DFT results

ScInGeS [P3m1, No. 156] was studied in PBE+D3(BJ), where its elastic constant C13 equals 19.26 GPa, its elastic constant C33 equals 115.1 GPa, its elastic constant C44 equals 18.79 GPa and its Poisson's ratio (Hill average) equals 0.325. Within r²SCAN, tetragonal PbTiO3 [P4mm] (at 4 GPa) is found to have a volume of 12.4 Å³ per atom. In the lab, PbTiO3 (P4mm) at ambient pressure shows a volume of 12.62 Å³/atom (298 K, diffraction). anti-CdCl2-type Cs₂O was studied in WC, where its hole mass (harmonic mean over directions) equals 2.331 m_e. PbZn₃Se₂Te₂ [Cm, No. 8] (+2.4% isotropic strain within the (010) plane) was studied in PBEsol, where its calculated band gap equals 0.83 eV. Within revPBE, wurtzite GaAs [P63mc] (remark: doubtful: the gap is so narrow that the bands may be crossed or inverted) is found to have a calculated band gap of 0.08 eV. Measurements on GaAs (sphalerite, F-43m) find a band gap of 1.43 eV (at Γ). In2GaP3 [P3m1] was studied in HSE06, where its calculated band gap equals 1.39 eV. Within PBE, an isolated sheet of Zr₃S₂Se₄ is found to have a calculated smallest direct gap of 0.770 eV. IrNiGeSi [Pm] (-1.5% biaxial strain in the (001) plane) was studied in PBEsol, where its lattice constant a equals 5.305 Å, its lattice constant b equals 3.373 Å, its lattice constant c equals 6.037 Å, its density equals 10.81 g/cm³, its mean distance to the nearest neighbour equals 2.344 Å and its shortest distance from Ge to its first shell of neighbours equals 2.357 Å.